Computed values

With GGA-PBEsol, we obtain for monoclinic Cd₂BaCs₂Se₄ (C2/m, monoclinic) a formation enthalpy of -1.17 eV/atom.
With r²SCAN+D3(BJ), we obtain for triclinic C₂₆H₁₆ (P1̄, triclinic) (1.5 GPa) a theoretical energy band gap of 0.00 eV. Experiment gives C26H16 (P-1) at ambient pressure an optical gap of 1.4 eV (lowest singlet exciton).
With GGA-PBEsol, we obtain for SrZnBiF (P4/nmm) (+1.5% biaxial strain in the (001) plane) a ΔE vs. the undeformed cell of 2.472 meV/atom and a ⟨σ∥⟩ (tension positive) of 1.168 GPa.
Calculations on Ca2CdO3 (P-3m1) with GGA-PBEsol yield a K0 of 124 GPa.
With mBEEF, we obtain for pyrochlore lead metastannate a N(E) within ~0.4 eV of EF of 0.692 states/eV per atom.
With HSE, we obtain for FeMnS3 (P21/m) a magnetic moment per atom of 1.03 μB per atom.
Calculations on orthorhombic Ge₂Si₂C (Imm2, orthorhombic) (4 GPa) with MACE-MPA-0 (machine-learned potential) (remark: doubtful: it relaxed to a cell whose proportions differ from the given one's by over 8%) yield a mean atomic volume of 16.2 Å³ per atom.
With GGA-PBEsol, we obtain for rhombohedral RhInF₆ (R3̄, rhombohedral) a mean atomic volume of 13.2 Å³ per atom.